Calculated properties

## Sc2BiSbTe6 in P1
r2SCAN+D3(BJ) results
lattice parameter along the a axis: 4.233 Å
unit-cell edge length b: 4.234 Å
c lattice constant: 20.87 Å

## AgAlTe2 in I-42d, Pb substituting for Ag, 1 in 8
r2SCAN results
lattice parameter along the a axis: 6.496 Å
c lattice constant: 12.02 Å
⟨d⟩ from the doped site to its 4 NNs: 3.098 Å
change in average atomic volume: 3.144 %

## rhombohedral Ba2BiTaO6, W_Ta, 1/4 substitution
r2SCAN results
lattice parameter along the a axis: 6.104 Å
c lattice constant: 14.65 Å
⟨d⟩ from the doped site to its 6 NNs: 1.987 Å
change in average atomic volume: -0.342 %

## W4Mo2C3 in Cm
r2SCAN results
lattice parameter along the a axis: 5.229 Å
unit-cell edge length b: 9.038 Å
c lattice constant: 4.744 Å

## NaHgSe in C2/m
r2SCAN results
lattice parameter along the a axis: 7.330 Å
unit-cell edge length b: 5.391 Å
c lattice constant: 8.705 Å

## Mg2PtSn in P4/mmm, Al_Pt, 1/8 substitution
r2SCAN results
lattice parameter along the a axis: 3.128 Å
c lattice constant: 7.979 Å
⟨d⟩ from the doped site to its 8 NNs: 2.849 Å
change in average atomic volume: 1.491 %

## V3Cu in Pm-3n, Mn_V, 1/24 substitution
PBEsol results
lattice parameter along the a axis: 4.638 Å
⟨d⟩ from the doped site to its 14 NNs: 2.674 Å
change in average atomic volume: -0.726 %

## TaMn2Co3 in Cmmm
PBEsol results
lattice parameter along the a axis: 4.121 Å
unit-cell edge length b: 12.34 Å
c lattice constant: 5.768 Å
density ρ: 10.59 g/cm3
mean distance to the closest neighbouring atom: 2.487 Å
minimum atomic pair distance r_min: 2.480 Å

## Zr3NbC4 in Cmmm, Mn_Zr (site 1 of 2), 1/12 substitution
r2SCAN results
lattice parameter along the a axis: 6.557 Å
unit-cell edge length b: 9.261 Å
c lattice constant: 3.270 Å
⟨d⟩ from the doped site to its 6 NNs: 2.323 Å
change in average atomic volume: -1.113 %

## Sn2WMoS8 in P-6m2, Cl substituting for S (site 2 of 4), 3.12% Cl
r2SCAN+rVV10 results
lattice parameter along the a axis: 3.382 Å
c lattice constant: 24.58 Å
⟨d⟩ from the doped site to its 3 NNs: 2.539 Å
change in average atomic volume: 0.437 %

## In2BSb3 in I-4m2
r2SCAN results
lattice parameter along the a axis: 4.267 Å
c lattice constant: 19.09 Å

## TlPS3 in Immm
HSE06 results
lattice parameter along the a axis: 7.120 Å
unit-cell edge length b: 8.372 Å
c lattice constant: 9.109 Å
density ρ: 4.055 g/cm3
mean distance to the closest neighbouring atom: 2.283 Å
minimum atomic pair distance r_min: 1.974 Å
measured: a = 6.892, b = 7.932, c = 9.019 Å (diffraction, on the paper's own axes)

## Nb2CSe2, P_C in a sheet, 1/9 substitution
r2SCAN results
lattice parameter along the a axis: 3.376 Å
out-of-plane distance between the outermost atoms: 5.962 Å
⟨d⟩ from the doped site to its 6 NNs: 2.487 Å
areal strain based on area per atom: 2.507 %

## ordered chalcopyrite zinc tin phosphide, Pd_Sn, 1/8 substitution
r2SCAN results
lattice parameter along the a axis: 5.651 Å
c lattice constant: 11.09 Å
⟨d⟩ from the doped site to its 4 NNs: 2.340 Å
change in average atomic volume: -2.091 %

## ordered Sc0.625In0.375N in Fmm2
r2SCAN results
lattice parameter along the a axis: 6.464 Å
unit-cell edge length b: 9.118 Å
c lattice constant: 12.87 Å

## YMn2O6 in P-31m, Zn_Mn, 1/6 substitution
r2SCAN results
lattice parameter along the a axis: 4.928 Å
c lattice constant: 4.834 Å
⟨d⟩ from the doped site to its 6 NNs: 1.990 Å
change in average atomic volume: 1.112 %

## ordered MoS0.75Se0.5Te0.75 in Pm, P_Se (site 2 of 2), 1/4 substitution
r2SCAN+rVV10 results
lattice parameter along the a axis: 5.763 Å
unit-cell edge length b: 3.353 Å
c lattice constant: 13.29 Å
⟨d⟩ from the doped site to its 3 NNs: 2.392 Å
change in average atomic volume: -1.465 %

## RhNiAl2 in P4/mmm, Ge_Al (site 1 of 2), 1/12 substitution
r2SCAN results
lattice parameter along the a axis: 4.043 Å
c lattice constant: 9.296 Å
⟨d⟩ from the doped site to its 14 NNs: 2.715 Å
change in average atomic volume: 0.321 %

## TiIrO4 in Pmn21
r2SCAN results
lattice parameter along the a axis: 3.066 Å
unit-cell edge length b: 9.126 Å
c lattice constant: 4.531 Å

## HfPt2S3Se3 in P3m1, Sb_Se (site 2 of 3), 1/12 substitution
r2SCAN+D3(BJ) results
lattice parameter along the a axis: 3.639 Å
c lattice constant: 16.32 Å
⟨d⟩ from the doped site to its 3 NNs: 2.903 Å
change in average atomic volume: -0.896 %

## TaNb2CrN2 in P4/nmm, Mn_Cr, 1/8 substitution
r2SCAN results
lattice parameter along the a axis: 3.070 Å
c lattice constant: 15.48 Å
d_avg (doped site to nearest atom): 1.972 Å
change in average atomic volume: -0.120 %

## InGa6Sb7 in Cm
r2SCAN results
lattice parameter along the a axis: 7.583 Å
unit-cell edge length b: 4.380 Å
c lattice constant: 25.19 Å

## Pt2CuAl in P4/mmm, Mn_Pt, 1/16 substitution
r2SCAN results
lattice parameter along the a axis: 3.950 Å
c lattice constant: 3.532 Å
⟨d⟩ from the doped site to its 12 NNs: 2.702 Å
change in average atomic volume: 0.206 %

## Bi2O2Te in I4/mmm, Rh substituting for Bi, 1 in 10
PBEsol results
lattice parameter along the a axis: 3.930 Å
c lattice constant: 13.36 Å
⟨d⟩ from the doped site to its 4 NNs: 2.641 Å
change in average atomic volume: 3.812 %

## BaSnTi2O6 in P4mm
PBEsol results
lattice parameter along the a axis: 3.879 Å
c lattice constant: 8.459 Å

## ordered Sn0.4Ge0.6S0.2Te0.8 in Cm, Bi_Ge (6-fold site), 1/9 substitution
r2SCAN results
lattice parameter along the a axis: 7.730 Å
unit-cell edge length b: 20.83 Å
c lattice constant: 4.570 Å
⟨d⟩ from the doped site to its 6 NNs: 3.165 Å
change in average atomic volume: 0.503 %

## In5AlP4Sb2 in P1, Ge_P (site 2 of 4), 1/8 substitution
r2SCAN results
lattice parameter along the a axis: 4.267 Å
unit-cell edge length b: 7.438 Å
c lattice constant: 11.41 Å
⟨d⟩ from the doped site to its 4 NNs: 2.574 Å
change in average atomic volume: 0.881 %

## RhCu in I41/amd
r2SCAN results
lattice parameter along the a axis: 3.704 Å
c lattice constant: 7.426 Å

## BaPd2S4 in P21/m, Bi_S (next to 1 S), 1/16 substitution
r2SCAN results
lattice parameter along the a axis: 6.872 Å
unit-cell edge length b: 6.894 Å
c lattice constant: 7.168 Å
d_avg (doped site to nearest atom): 2.579 Å
change in average atomic volume: 2.278 %

## Nb2Mo4IrAl in Pm
r2SCAN results
lattice parameter along the a axis: 5.006 Å
unit-cell edge length b: 5.018 Å
c lattice constant: 5.052 Å

## NiAgAl2 in P4/mmm, Fe_Ni, 1/8 substitution
r2SCAN results
lattice parameter along the a axis: 2.899 Å
c lattice constant: 6.635 Å
⟨d⟩ from the doped site to its 8 NNs: 2.483 Å
change in average atomic volume: 0.180 %

## LiCrGe2O6 in C2/c
HSE06 results
lattice parameter along the a axis: 10.13 Å
unit-cell edge length b: 8.609 Å
c lattice constant: 5.498 Å
density ρ: 4.465 g/cm3
mean distance to the closest neighbouring atom: 1.787 Å
lattice parameter β (conventional cell): 111.3 °